Task: estimate the r2SCAN result for CoPt (C2/m).
Answer: V/N 13.3 Å^3/atom
When CoPt (P4/mmm) is measured, the volume is 13.34 Å³/atom (diffraction).

Task: estimate the r2SCAN+rVV10 result for La₆S₂SbTe₃ (C2/m).
Answer: imaginary part of the interband dielectric function at 3 eV 5.0 and imaginary part of the interband dielectric function at 5 eV 7.9

Task: estimate the r2SCAN+rVV10 shifted to the HSE06 gap result for CaSn₂SrTe₄ (P2/m).
Answer: refractive index extrapolated to infinite wavelength 3.28, high-frequency dielectric constant 10.8, RI at 589 nm 4.21, long-wavelength birefringence 0.117, optical anisotropy Δn (589 nm) 0.505 and direct absorption onset at α = 1 μm⁻¹ 1.85 eV

Task: estimate the r2SCAN result for Ba₃Pd₃Zn (C2/m).
Answer: DOS(EF) 0.36 per eV per atom

Q: What does r2SCAN+U+rVV10 give for Br₆K₂TiTl (P1̄)?
A: The enthalpy of formation is -1.53 eV/atom.

Task: estimate the r2SCAN result for BNiPt₂ (Pnma).
Answer: magnetization M 0.14 μB per atom

Task: estimate the r2SCAN result for In₂Rh₃Y (P3̄m1).
Answer: compression modulus 150 GPa

Task: estimate the r2SCAN result for KPa₂S₃ (P6₃/mmc).
Answer: Pa spin moment magnitude (with SOC) 0.09 Bohr magnetons and total spin magnetization with SOC 0.21 μB per formula unit

Task: estimate the r2SCAN result for AsCu₃Se₄ (Pmn2₁).
Answer: single-crystal elastic constant C11 106 GPa, single-crystal elastic constant C12 53.5 GPa, single-crystal elastic constant C13 39.4 GPa, single-crystal elastic constant C22 107 GPa, single-crystal elastic constant C23 40.0 GPa and single-crystal elastic constant C33 133 GPa

Task: estimate the r2SCAN+rVV10 shifted to the HSE06 gap result for CsKCl2 (R-3m).
Answer: refractive index extrapolated to infinite wavelength 1.57, high-frequency dielectric constant 2.47, RI at 589 nm 1.59, long-wavelength birefringence 0.003, optical anisotropy Δn (589 nm) 0.004 and Abbe number 49

Task: estimate the HSE06 result for C₈H₂Br₄S₂ (C2/c).
Answer: calculated bandgap energy 3.29 eV

Task: estimate the r2SCAN result for Ta2CoRh (P4/mmm).
Answer: ε′(633 nm) -1.7 and dielectric loss factor ε″ at 633 nm wavelength 23

Q: What does r2SCAN give for MgRh2B2 (Fddd)?
A: The V/N is 13.3 Å^3/atom.

Q: What does r2SCAN give for Nb₃Si₄Zr₂ (P2₁/c)?
A: The Si–Si nearest-neighbor distance is 2.41 Å, the distance between the nearest niobium and silicon atoms is 2.55 Å and the distance between the nearest zirconium and silicon atoms is 2.75 Å.

Q: What does r2SCAN+rVV10 give for Ba₆Br₃PRh₂ (C2/m)?
A: The V/N is 35.1 Å^3/atom.

Task: estimate the r2SCAN+rVV10 result for C₈H₆ClNO₂ (P2₁2₁2₁).
Answer: electron effective mass for density of states calculations 11 m_e, Nc at 300 K 8.8e+20 per cm³, energy separation to the next conduction band 0.00 eV, effective mass of a hole (m*h) 5.5 m_e, effective hole mass for density of states calculations 10 m_e and effective DOS Nv (T = 300 K) 8.3e+20 per cm³